DFT results

With PBE0, we obtain for ZnCN2 in I-42d, No. 122 a V/N of 13.4 Å³ per atom. As measured, it has a volume of 13.16 Å³/atom (293 K, diffraction).
Calculations on Cs2MgSnTe4 in I-42m, No. 121 with r2SCAN+rVV10 yield a V/N of 38.7 Å³ per atom.
Calculations on LaRu2Al10 in Cmcm, No. 63 with r²SCAN yield a V/N of 16.5 Å³ per atom.
Calculations on Tb in P63/mmc, No. 194 with optB86b-vdW yield a V/N of 30.5 Å³ per atom. As measured, Tb (Im-3m) has a volume of 32.48 Å³/atom (diffraction).
With GGA-PBEsol, we obtain for CaGaGe in P63/mmc, No. 194 a V/N of 21.5 Å³ per atom. When it is measured, the volume is 22.31 Å³/atom (diffraction).
With r²SCAN, we obtain for LuRu2Si2 in I4/mmm, No. 139 a V/N of 16.1 Å³ per atom. Measurements on LuRu2Si2 (I4/mmm) find a volume of 16.11 Å³/atom (diffraction).
With r²SCAN, we obtain for spinel CuRh2S4 a V/N of 16.8 Å³ per atom. Experimentally, it has a volume of 16.76 Å³/atom (diffraction).
Calculations on yavapaiite-type BaZr(PO4)2 with r2SCAN+rVV10 yield a V/N of 14.7 Å³ per atom.